[PBEsol] rhombohedral Cd2SeTe (No. 160), neutral antisite Te on the Se sublattice, 28-atom host supercell, chemical potentials taken from the elemental phases: formation energy E_f = 0.32 eV
[PBE+D3(BJ)] 1T-titanium(IV) selenide (No. 164): unit-cell edge length a = 3.481 Å, unit-cell edge length c = 5.861 Å, mass density = 5.556 g cm⁻³, mean NN distance = 2.541 Å, average spacing between adjacent layers = 5.861 Å; vs measured: a = 3.54, c = 5.99 Å (CdI2 type (C6)), density = 5.26 g/cm³ (hexagonal)
[SevenNet-0 (machine-learned potential)] LiAgTa2O6 (R3), neutral Ta vacancy (site 2 of 2), 40-atom cell, from the pure elements: formation energy E_f = 12.50 eV
[PBEsol] monoclinic InScAl2O6 (No. 8) (remark: doubtful: it relaxed to a cell whose proportions differ from the given one's by over 8%): directionally averaged hole effective mass (harmonic mean) = 2.234 m_0
[HSE06@PBE] molybdomenite (lead(II) selenite), 2D sheet, N = 2 layers: theoretical energy gap = 4.41 eV; vs measured: bulk PbSeO3 (P21/m): band gap = 3.17 eV
[PET-OMat-S+D3(BJ) (machine-learned potential)] monoclinic Cd3Hg3Be2Zn4S12 (No. 8): ΔHf = -0.63 eV per atom
[PBE] orthorhombic K2AgTaS4 (No. 70): unit-cell edge length a = 5.971 Å, length of lattice vector b = 13.52 Å, unit-cell edge length c = 23.14 Å, mass density = 3.522 g cm⁻³, mean NN distance = 2.608 Å, shortest interatomic distance = 2.301 Å; vs measured: a = 5.929, b = 13.197, c = 22.645 Å (diffraction, on the paper's own axes)
[HSEsol] 1T-SnSSe, 2D sheet, N = 3 layers: theoretical energy gap = 1.28 eV; vs measured: SnSSe (alloy, P-3m1): band gap = 1.59 eV (nanostructure, diffuse reflectance)
[PBE+D3(BJ)] α-trisilicon tetranitride (remark: doubtful: it includes the strain energy of another functional's geometry): ΔHf = -1.21 eV per atom; vs measured: formation enthalpy = -850.9 kJ/mol, or -1.26 eV/atom (α)
[PBE] fluorite-type Al2Cu, (110) slab, 12.2 Å thick film (remark: doubtful): density of states N(E) averaged over approximately EF ± 0.2 eV = 0.343 states/eV per atom
[PBE+D3(BJ)] rhombohedral Bi2Te2S (No. 160), 2D sheet, N = 2 layers: electron effective mass = 0.12 m_0
[r²SCAN] orthorhombic In2AlAsSb2 (No. 44), (010) slab, 19.8 Å thick film: E_surf = 0.47 J m⁻²
[r2SCAN+rVV10] hexagonal RbPb2AsBr2 (No. 187), (11-20) slab, 8.6 Å thick film: CBM depth below vacuum = 3.19 eV
[PBEsol] orthorhombic CdHg2Te3 (No. 44), (010) slab, 6.9 Å thick film: mean NN distance = 2.770 Å, extent of the slab's atomic coordinates along the surface normal = 4.944 Å, shortest interatomic distance = 2.756 Å
[optB88-vdW] tetragonal CdZn4Se5 (No. 119): ΔHf = -0.70 eV per atom
[PET-OMat-S (machine-learned potential)] monoclinic Fe3Ni2 (No. 12), (110) slab, 11.3 Å thick film: E_surf = 2.28 J m⁻²